First-principles data

With r2SCAN meta-GGA, we obtain for Zr2Al3 (Fdd2) a calculated VBM–CBM gap of 0.00 eV.
Calculations on RbCs2K2F5 (C2/m) with HSE06 hybrid DFT yield a bulk modulus of 25 GPa.
Calculations on ScMnNi4 (F-43m) with r2SCAN meta-GGA yield a mean density of states in a window of roughly ±0.2 eV centred on EF of 0.731 states/eV per atom, a degree of spin polarisation around EF of -64.86 % and a largest local magnetic moment (spin contribution) of 4.118 μB.
With SevenNet-l3i5 (machine-learned potential), we obtain for Ti3NbMoGe3 (P4mm) (remark: doubtful: it relaxed to a cell whose proportions differ from the given one's by over 8%) a bulk modulus of 106 GPa.
Calculations on CuIn3P2S2 (P-4m2) with DFT (PBEsol) yield a bulk modulus of 70 GPa.
With MACE-MPA-0 (machine-learned potential), we obtain for KBa2PO (P4/mmm) a lowest optical phonon frequency at Γ (imaginary shown as negative) of -30.98 cm⁻¹.
With GFN1-xTB (tight binding), we obtain for alpha-Sn (ε_biax = +0.5% in the (110) plane) (remark: without LO-TO splitting) a highest-frequency Γ mode without LO–TO splitting of 214 cm⁻¹. In experiments on Sn (alpha (diamond cubic), Fd-3m), the highest zone-centre phonon is 196.7 cm⁻¹ (film, 300 K, Raman mapping).
With r2SCAN meta-GGA, we obtain for Hf2SnVO8 (Cmm2) a heat of formation of -2.95 eV per atom.
Calculations on Sc2NS (R-3m) with DFT (PBEsol) yield a mean density of states in a window of roughly ±0.2 eV centred on EF of 0.338 states/eV per atom, a mean Fermi velocity ⟨vF⟩ of 5.274 10⁵ m/s, a G_VRH of 106.0 GPa, a VRH Young's modulus of 257.3 GPa, an elastic stiffness coefficient c11 of 286.8 GPa and an elastic stiffness coefficient c12 of 78.18 GPa.
Calculations on W2Mo2Se7S (P1) with rVV10 yield a maximum zone-centre vibrational frequency of the computational cell of 363.8 cm⁻¹ and a mixing enthalpy with respect to Cm WMoSe4 and Cm WMoS4 of -0.005 meV/atom.
Calculations on MgPb3Sn2Te6 (C2/m) (P = 8 GPa) with HSE06 hybrid DFT yield a longest center-to-vertex distance in the Mg coordination polyhedron of 2.926 Å and a change in cell volume of -12.75 %.
With r2SCAN+D3(BJ), we obtain for In3Ga5Se5S3 (P3m1) a lowest optical phonon frequency at Γ (imaginary shown as negative) of 12.68 cm⁻¹.